PET-OMat-S (machine-learned potential) run on LaHfAu2Ga2 [P-6m2] finished: shear modulus (Hill average) = 43.50 GPa, Young's modulus (Hill average) = 113.0 GPa, elastic constant C11 = 181.9 GPa, elastic constant C12 = 83.34 GPa, elastic constant C13 = 53.74 GPa, elastic constant C33 = 124.0 GPa
PET-OMAD-S (machine-learned potential) run on BaPtGa3 [I4mm] finished: shear modulus (Hill average) = 26.57 GPa, Young's modulus (Hill average) = 70.36 GPa, elastic constant C11 = 99.85 GPa, elastic constant C12 = 31.56 GPa, elastic constant C13 = 59.34 GPa, elastic constant C33 = 113.9 GPa
PET-OMat-S (machine-learned potential) run on Nb4TaTi3Si4 [C2/m] finished: shear modulus (Hill average) = 93.47 GPa, Young's modulus (Hill average) = 236.2 GPa, highest zone-centre vibration of the computed cell = 412.3 cm⁻¹, Poisson's ratio (Hill average) = 0.263, longitudinal speed of sound in a polycrystal = 6.476 km/s, transverse speed of sound in a polycrystal = 3.671 km/s
SevenNet-0 (machine-learned potential) run on Y6Zn4AlGa [C2/m] finished: shear modulus (Hill average) = 19.88 GPa, Young's modulus (Hill average) = 53.92 GPa, highest zone-centre vibration of the computed cell = 202.3 cm⁻¹, energy of mixing from Y3Zn2Ga and Y3Zn2Al in the P-3m1 structure = -0.730 meV/atom, Poisson's ratio (Hill average) = 0.356, longitudinal speed of sound in a polycrystal = 4.081 km/s
PET-OMat-S (machine-learned potential) run on Cu4TiSe4 [I-42m] finished: shear modulus (Hill average) = 23.29 GPa, Young's modulus (Hill average) = 61.74 GPa, elastic constant C11 = 85.91 GPa, elastic constant C12 = 40.25 GPa, elastic constant C13 = 48.45 GPa, elastic constant C33 = 85.15 GPa
PET-OMat-S (machine-learned potential) run on NaLiCa2AsP [Pmm2], 1 + 1 superlattice finished: shear modulus (Hill average) = 18.00 GPa, Young's modulus (Hill average) = 46.16 GPa, highest zone-centre vibration of the computed cell = 300.9 cm⁻¹, Poisson's ratio (Hill average) = 0.282, longitudinal speed of sound in a polycrystal = 5.019 km/s, transverse speed of sound in a polycrystal = 2.766 km/s
DFT-PBEsol run on NaCl-type CdSe finished: shear modulus (Hill average) = 30.26 GPa, Young's modulus (Hill average) = 79.65 GPa, elastic constant C11 = 125.1 GPa, elastic constant C12 = 45.74 GPa, elastic constant C44 = 25.21 GPa, Poisson's ratio (Hill average) = 0.316 [experiment: CdSe (P63mc): shear modulus = 15.3 GPa, Young's modulus = 42.17 GPa (polycrystal, 295 K, from pulse-echo speeds of sound), Poisson's ratio = 0.37]
DFT-PBEsol run on Hg3Zn3S4Se2 [P3m1] finished: shear modulus (Hill average) = 21.20 GPa, Young's modulus (Hill average) = 57.18 GPa, elastic constant C11 = 88.47 GPa, elastic constant C12 = 49.37 GPa, elastic constant C13 = 44.12 GPa